First-principles data

According to SevenNet-l3i5 (machine-learned potential), Ge7Si3 in R3m, no. 160 has a lowest optical phonon frequency at Γ (imaginary shown as negative) of 48.50 1/cm. At the PBE level, Co3PtSi4 in Amm2, no. 38 shows a magnetization M of 0.17 μB/atom. According to PBEsol, Zn4Cd3S4Se3 in R3m, no. 160 has an electron band mass of 0.11 m0. At the r2SCAN level, wurtzite GaSb in P63mc (-1% biaxial strain in the (0001) plane) shows a V/N of 28.2 Å³/atom. At the vdW-DF-cx level, NbSe2F in Amm2, no. 38 shows a V/N of 26.9 Å³/atom. According to revPBE, Ga in Cmce has a V/N of 21.1 Å³/atom. When it is measured, the volume is 19.47 Å³/atom (diffraction). At the PBE+D3(BJ) level, 1T-hafnium disulfide in P-3m1, no. 164 (biaxially strained by +1.6% in the (0001) plane) shows an a-axis lattice constant of 3.656 Å, a cell length c of 5.719 Å, a crystallographic density Dx of 6.086 g cm⁻³, an average nearest-neighbour interatomic distance of 2.548 Å, a shortest Hf nearest-neighbour distance of 2.548 Å and a maximum first-shell bond length around hafnium of 2.548 Å. In the lab, unstrained HfS2 (1T layered, P-3m1) shows a = 3.63, c = 5.86 Å. In the lab, unstrained HfS2 (hexagonal, P-3m1) shows a density of 6.03 g/cm³ (theoretical density). At the LDA level, VIrSr2O6 in I4/m, no. 87 (remark: doubtful: it includes the strain energy of another functional's geometry) shows an enthalpy of formation of -2.59 eV/atom. At the PBE+U level, Sc2MnNiO6 in P21/c shows a largest atomic spin magnetic moment of 3.130 μB. At the PBEsol level, GaIn3N4 in Cm, no. 8 (+2.4% (100) biaxial strain, out-of-plane dimension fixed) shows an average in-plane normal stress (+ tensile, − compressive) of 7.269 GPa. At the PET-OMat-S (machine-learned potential) level, Ca3SiTe in P-6m2, no. 187 shows a bulk modulus K of 35 GPa. At the SevenNet-0 (machine-learned potential) level, LuLaCO in R3m, no. 160 (+1.5% strain applied along the [0001] axis) shows a V/N of 16.7 Å³/atom.